Calculated properties

MACE-MPA-0 (machine-learned potential) gives Co2AlSi2 (P-3m1) (-1% biaxial strain in the (0001) plane) a strain-induced change in total energy of 2.658 meV per atom and an average in-plane stress (tensile positive) of -3.465 GPa. DFT (PBEsol) predicts that Ag4GeTe8TiZn2 (C2) has a heat of formation of -0.19 eV/atom. DFT (PBEsol) gives PdSn3 (Pmmn) (-0.5% (001) biaxial strain) a volume of 22.7 A^3/atom. In the lab, unstrained PdSn3 (Cmce) shows a volume of 22.45 Å³/atom (diffraction). PET-OMat-S (machine-learned potential) predicts that In3Pu (P4/mmm) (+1.6% (001) biaxial strain) (remark: not the ground state) has a volume of 25.8 A^3/atom. r2SCAN meta-GGA predicts that La3Rh4Si4 (Immm) has a density of 7.248 g/cc, an average nearest-neighbor distance of 2.622 angstrom, an a-axis length of 4.152 angstrom, a unit-cell edge length b of 4.195 angstrom, a c of 24.75 angstrom and an average Si-site bond length (first coordination sphere) of 2.430 angstrom. HSE06 hybrid DFT predicts that hexagonal NiO3Sr has a computed energy gap of 3.14 eV. PET-OMat-S (machine-learned potential) gives CdFeGa5 (Ama2) a heat of formation of 0.01 eV/atom. GFN1-xTB (tight binding) predicts that 3R-NbS2 (R3m) (at a pressure of 4 GPa) has a DOS within ~0.2 eV of EF of 1.296 states/eV per atom and a Fermi-surface average of vF of 1.337 10⁵ m/s. DFT (PBEsol) predicts that SrPd4O8 (R-3m) (remark: doubtful: the cells may be in different spin or electronic states, so their differences needn't come from the stated change) has a DOS within ~0.4 eV of EF of 0.804 states/eV per atom. HSE06 hybrid DFT gives chalcopyrite CdP2Si (-0.75% (001) biaxial strain) a computed energy gap of 2.09 eV. As measured, unstrained CdP2Si (I-42d) has a band gap of 2.2 eV. PET-OMat-S (machine-learned potential) predicts that MnNb3 (P4/nmm) (remark: not the ground state) has a volume of 16.8 A^3/atom. M08-SO predicts that C16H11N3 (P-1) (at 3 GPa) has a computed energy gap of 4.49 eV. HSE06 hybrid DFT predicts that FeRuZn6 (Cmcm) (under +0.75% shear between [010] and [001]) has a computed energy gap of 0.00 eV. DFT (PBEsol) gives CaCuSr4 (P4/mmm) an isotropic shear modulus μ (Hill approximation) of 9.28 GPa, an E_VRH of 23.61 GPa, an elastic tensor component C11 of 39.81 GPa, an elastic tensor component C12 of 0.87 GPa, an elastic tensor component C13 of 12.18 GPa and an elastic tensor component C33 of 25.40 GPa. SevenNet-0 (machine-learned potential) predicts that MoNi7 (Fm-3m) has an aggregate compressional wave velocity VP of 5.682 km s⁻¹, a shear sound speed (polycrystalline) of 2.647 km s⁻¹ and a θD from the mean sound velocity of 393.5 K. rMS-RPBEl gives ReSe4Zr (Cmmm) (cell parameters taken from ReTiSe4) a DOS within ~0.2 eV of EF of 0.793 states/eV per atom.